DFT results

r2SCAN+rVV10 run on Tl2MnSnCl6 [R-3], In substituting for Mn, 1 in 4 (remark: not the ground state; doubtful: the moment doesn't fit the electron count, so bands are partly filled on this k-mesh) finished: computed widest gap near the Fermi level = 0.658 eV, computed gap between filled and empty levels = 0.000 eV
BEEF-vdW run on Mo1 N6 Ta5 [P31m], neutral vacancy on the Ta sublattice (6-fold site), periodic cell with 36 atoms finished: density of states within about 0.4 eV of the Fermi level = 0.180 states/eV per atom
WC run on Fe3 Si1 [Fm3̄m] finished: density of states within about 0.4 eV of the Fermi level = 0.928 states/eV per atom, spin polarisation near the Fermi level = 19.11 %, largest spin moment on one atom = 2.450 μB; vs experimental value: ordered moment 2.23 μB (DO3, for Fe, D site, 8 nearest Fe neighbours, neutron diffraction)
LDA run on C1 N2 Na2 [C2/m], (100) face, 9.5 Å thin film (remark: doubtful: it includes the strain energy of another functional's geometry) finished: surface energy = 0.72 J/m²
r2SCAN+SOC run on Mg2La8In [C2/m] finished: density of states within about 0.4 eV of the Fermi level = 1.076 states/eV per atom
r2SCAN run on Co1 Ga2 Ru1 [Fm3̄m], (110) face, 4.1 Å thin film finished: work function = 4.53 eV
HSE06 run on TiAl3-type TaPd₃, vanadium substitutional on Pd (site 1 of 2), sublattice concentration 1/27 finished: substitution energy = 1.08 eV
r2SCAN run on Cd1 K3 P2 Rb1 [R3m] finished: density = 2.397 g/cm³, mean distance to the nearest neighbour = 2.952 Å, lattice constant a = 5.727 Å, lattice constant c = 27.59 Å, mean distance from Rb to its 9 nearest neighbours = 3.688 Å, mean distance from K to its 9 nearest neighbours = 3.645 Å
PBEsol run on MgZrCo [Cmcm] finished: volume = 18.0 Å³ per atom
AM05 run on B1 Mg2 Ni3 [R3̄m], neutral vacancy on the Mg sublattice, relative to the pure elements, supercell of 24 atoms (remark: doubtful: it includes the strain energy of another functional's geometry) finished: formation energy = 1.81 eV
PBEsol run on Pb5 S2 Se3 [Immm], neutral vacancy on the Pb sublattice (next to 2 S and 4 Se), relative to the pure elements, supercell of 30 atoms finished: formation energy = 2.19 eV
optB86b-vdW run on S6 Sn5 [C2/m], (010) face, 11.2 Å thin film finished: ionization energy = 5.04 eV
PBEsol run on Fr1 Li1 Po1 [P4/nmm], (100) face, 7.7 Å thin film finished: surface energy = 0.26 J/m²
optB88-vdW run on Ru5 V4 Zr1 [P4/mmm], (110) face, 6.3 Å thin film finished: density of states within about 0.2 eV of the Fermi level = 1.003 states/eV per atom
HISS+SOC run on BeGeN2, (110) film, about 7 Å thick (on the ordered crystal's own axes), with Mg for the outermost Be finished: computed smallest direct gap = 3.201 eV
r2SCAN run on As5 Ga1 In4 [I4̄m2] (remark: doubtful: the gap is so narrow that the bands may be crossed or inverted) finished: computed band gap = 0.14 eV; vs experimental value: In0.8Ga0.2As (alloy, zinc blende, F-43m): band gap 0.52 eV (film, 300 K, photoluminescence)